Simulation summary

Q: What does revTPSS give for ordered HgS0.6Se0.4 (I-4m2) (remark: doubtful: it includes the strain energy of another functional's geometry)?
A: The formation energy is -0.11 eV/atom.

Task: estimate the PBEsol result for Ba2SnPbO6 (Fm-3m) ((110)-plane biaxial strain: +0.8%).
Answer: volume 15.0 Å³/atom

Q: What does PET-OMat-S (machine-learned potential) give for Mn2Co4GeSb (R-3m)?
A: The volume is 12.7 Å³/atom.

Q: What does r2SCAN give for Li4Nb3Mn3Te2O16 (Cm) ([010] axis strained uniaxially by +1.2%) (remark: not the ground state)?
A: The volume is 12.4 Å³/atom.

Q: What does PBEsol give for Sn2Si4C3Ge3 (Cm) (-2.4% biaxial strain in the (010) plane)?
A: The density of states within about 0.4 eV of the Fermi level is 0.107 states/eV per atom, the energy relative to the unstrained cell is 15.07 meV/atom and the mean in-plane stress, positive in tension is -6.157 GPa.

Task: estimate the rev-vdW-DF2 result for MoTaSe4 (P-6m2).
Answer: density 7.706 g/cm³, mean distance to the nearest neighbour 2.573 Å, lattice constant a 3.377 Å, lattice constant c 12.93 Å and mean distance from the Ta site to its 6 nearest neighbours 2.592 Å

Task: estimate the PBEsol result for WMo7Ir5Pt3 (Pm).
Answer: density of states within about 0.4 eV of the Fermi level 0.587 states/eV per atom

Task: estimate the PET-OMat-S (machine-learned potential) result for Ni4AuCuSn2 (R-3m).
Answer: lowest optical phonon at the zone centre (negative if imaginary) 67.10 cm⁻¹

Task: estimate the PET-OMAD-S (machine-learned potential) result for WS3 (P-421m).
Answer: volume 25.0 Å³/atom

Q: What does r2SCAN+rVV10 give for Cd2AsI (P3m1)?
A: The volume is 33.0 Å³/atom.

Task: estimate the PBEsol result for TaNbO5 (Cm).
Answer: volume 13.9 Å³/atom

Q: What does PBEsol give for ZrN (Fm-3m) (at a pressure of 9 GPa)?
A: The lattice constant a is 4.504 Å, the density is 7.649 g/cm³, the mean distance to the nearest neighbour is 2.252 Å and the mean distance from the Zr site to its 6 nearest neighbours is 2.252 Å.
Measurements on ZrN (Fm-3m) at ambient pressure find a = 4.578 Å. Measurements on ZrN (cubic, Fm-3m) at ambient pressure find a density of 7.3 g/cm³ (293 K).

Q: What does r2SCAN give for ThFe2 (Fd-3m) (at 9 GPa)?
A: The magnetic moment is 1.17 μB/atom.

Q: What does MACE-MPA-0 (machine-learned potential) give for α-Bi (ε = +3% along [1-100], all other strain components zero)?
A: The energy relative to the unstrained cell is 4.978 meV/atom and the uniaxial stress, positive in tension is 1.413 GPa.

Task: estimate the GFN1-xTB (tight binding) result for ordered AlP0.5As0.5 (R3m).
Answer: shear modulus (Hill average) 33.57 GPa, Young's modulus (Hill average) 86.59 GPa, elastic constant C11 122.1 GPa, elastic constant C12 47.34 GPa, elastic constant C13 37.94 GPa and elastic constant C33 127.5 GPa

Q: What does MACE-MPA-0 (machine-learned potential) give for Hf2TiC2N (P-3m1)?
A: The shear modulus (Hill average) is 181.7 GPa, the Young's modulus (Hill average) is 437.9 GPa, the elastic constant C11 is 498.0 GPa, the elastic constant C12 is 137.7 GPa, the elastic constant C13 is 123.8 GPa and the elastic constant C33 is 462.9 GPa.

Task: estimate the TPSS result for ordered Zr0.5Ti0.5Si0.5Ge0.5 (Pmmm).
Answer: density of states within about 0.2 eV of the Fermi level 0.511 states/eV per atom and mean Fermi velocity 4.093 10⁵ m/s

Task: estimate the r2SCAN result for MoReS2Te2 (Imm2).
Answer: volume 22.2 Å³/atom

Q: What does PBEsol give for a 2D form of HfNbS4 (uniaxial ε = +2.4% along the shortest lattice translation)?
A: The work function is 5.46 eV.

Task: estimate the PET-OMAD-S (machine-learned potential) result for ordered W0.375Mo0.625 (C2) (ε_biax = +2.4% in the (001) plane, all other strains zero).
Answer: energy relative to the unstrained cell 32.02 meV/atom and mean in-plane stress, positive in tension 13.15 GPa

Task: estimate the PBEsol result for rocksalt YN.
Answer: volume 14.2 Å³/atom
Experiment gives it a volume of 14.50 Å³/atom (diffraction).

Q: What does PET-MAD-S 1.6 (machine-learned potential) give for stishovite (SiO2) (P42/mnm) (strained +2.4% in shear between [100] and [001])?
A: The energy relative to the unstrained cell is 3.529 meV/atom and the shear stress is 6.096 GPa.

Q: What does r2SCAN give for GeY2Te4 (I-4m2)?
A: The hole mass (harmonic mean over directions) is 0.441 m_e.

Task: estimate the PET-OMat-S (machine-learned potential) result for CoNi2TeO6 (R3) (remark: without LO-TO splitting).
Answer: highest zone-center phonon 645 cm-1